Computed values

Formula, Space group, System, Functional, Remark, E_f [eV atom⁻¹], experimental value
AgCo3Cu2, "P3m1, no. 156", -, optPBE-vdW, doubtful: it includes the strain energy of another functional's geometry, 0.22, -
ZrWN2, P-6, -, PET-MAD-S 1.6 (machine-learned potential), -, -1.08, -
GaLa2Ru2, "C2/c, no. 15", -, DFT-HSE06, -, -0.48, -
Br5CsMgRb2, "Immm, no. 71", -, MACE-MPA-0 (machine-learned potential), -, -1.82, -
stannite Cu2ZnGeSe4, I-42m, -, DFT-r2SCAN, -, -0.44, -
Ca3S5O, Imm2, -, MACE-MPA-0 (machine-learned potential), -, -1.47, -
Nb2Pt3, "Immm, no. 71", -, DFT-PBEsol, -, -0.69, -
ordered Al0.75Ga0.25GeSe, "Pm, no. 6", -, PBEsol+D3(BJ), doubtful: it includes the strain energy of another functional's geometry, -0.39, -
RhNiCu2, I-4m2, -, DFT-HSE06, doubtful: it includes the strain energy of another functional's geometry, 0.01, -
Hf6ZnSn2, P-62m, -, r2SCAN+SOC, doubtful: it includes the strain energy of another functional's geometry, -0.33, -
La3Pd2Au3, Cmcm, -, PET-OMAD-S (machine-learned potential), -, -0.83, -
Si2TaWZr2, "Pmn21, no. 31", -, DFT-r2SCAN, -, -0.77, -
ReSe7TeW3, "Pm, no. 6", -, rVV10, -, -0.28, -
FeGa3Pt2U3, "P-6, no. 174", -, SOGGA, doubtful, -0.44, -
Co3CuNi, Cm, -, PET-OMat-S (machine-learned potential), -, 0.08, -
ordered Ga0.5Al0.5As0.125Sb0.875, "Cm, no. 8", -, DFT-HSE06, -, -0.29, -
F6MgMo, "C2/m, no. 12", "2D slab, number of layers: 1", vdW-DF-C09, -, -2.81, -
NbNiSn, "F-43m, no. 216", -, mBEEF, doubtful: it includes the strain energy of another functional's geometry, -0.25, -
HgLa4Mg2Sn, "Pmmm, no. 47", -, OFR2, doubtful: the cell isn't fully relaxed, -0.42, -
Br3Cl2Cs2In, "Cm, no. 8", -, PET-OMat-S+D3(BJ) (machine-learned potential), -, -1.73, -
CaTlInPbBr6, R3, -, DFT-HSE06, -, -1.34, -
La3Y2, "R-3m, no. 166", -, DFT (LDA), doubtful: it includes the strain energy of another functional's geometry, 0.06, -
CrIr4MnTi6, "Amm2, no. 38", -, DFT-PBEsol, -, -0.74, -
cubic dizirconium carbide, -, -, PET-OMat-S (machine-learned potential), -, -0.65, -
Pt2NiCu5, R3m, -, DFT-r2SCAN, -, -0.04, -
Cu8Ti3, "C2/m, no. 12", -, DFT-r2SCAN, -, -0.06, -
ZnMoO4, C2/c, -, r2SCAN+rVV10, -, -1.98, ZnMoO4 (P-1): formation enthalpy = -1139.7 kJ/mol
Pb3S2Se, "C2/c, no. 15", -, r2SCAN+rVV10, doubtful: it includes the strain energy of another functional's geometry, -0.72, -
ordered Sn0.2Ge0.4Si0.4, "C2/m, no. 12", -, DFT-HSE06, -, 0.07, -
FeGa3, P42/mnm, -, SCAN+rVV10, doubtful: it includes the strain energy of another functional's geometry, -0.19, "formation enthalpy = -99.2 kJ/mol (powder, 298 K, direct synthesis calorimetry)"
Hf2Si3Zr4, "Amm2, no. 38", -, DFT (LDA), -, -0.78, -
GeSbTe3, "P21/m, no. 11", -, DFT (LDA), doubtful: it includes the strain energy of another functional's geometry, -0.06, -